| compound | space group | system | lab value | theory | remark | result |
|---|---|---|---|---|---|---|
| cubic Li2CuBi | Fm-3m | at 4 GPa | - | DFT-LDA | - | DOS near EF (about ±0.2 eV) 0.310 states/eV per atom; mean Fermi speed 7.680 10⁵ m/s |
| hexagonal ordered Si0.5Ge0.5 | P63/mmc | - | - | GGA-PBE | - | DOS near EF (about ±0.2 eV) 0.362 states/eV per atom; mean Fermi speed 11.19 10⁵ m/s |
| rhombohedral ordered Ge0.2Si0.8C | R3m | at 1.5 GPa | - | rev-vdW-DF2 | - | DOS near EF (about ±0.2 eV) 0.168 states/eV per atom |
| cubic LiPdIn2 | Fm-3m | - | - | LAK | - | DOS near EF (about ±0.2 eV) 0.260 states/eV per atom; mean Fermi speed 11.06 10⁵ m/s |
| gamma′-trinickel aluminide | Pm-3m | at 12 GPa | Ni3Al (cubic Cu3Au type (L1_2), Pm-3m) at ambient pressure: ordered moment 0.075 μB (for Ni, magnetisation) | GGA-PBEsol | - | DOS near EF (about ±0.2 eV) 0.890 states/eV per atom; mean Fermi speed 2.424 10⁵ m/s; electron spin polarization in an energy window around EF -32.91 %; largest atomic spin magnetic moment 0.221 Bohr magnetons; directionally averaged bare plasma frequency 4.550 eV; ρ × λ (directional average) 8.933 10⁻¹⁶ Ω m² |
| InBPAs | Pmm2 | - | - | r²SCAN | doubtful | DOS near EF (about ±0.2 eV) 0.021 states/eV per atom |
| orthorhombic nickel monosilicide | Pmmn | - | - | GGA-PBEsol | - | DOS near EF (about ±0.2 eV) 0.277 states/eV per atom; mean Fermi speed 5.861 10⁵ m/s |
| tetragonal ordered CdSe0.2Te0.8 | I4/mmm | - | - | revTPSS | - | DOS near EF (about ±0.2 eV) 0.403 states/eV per atom |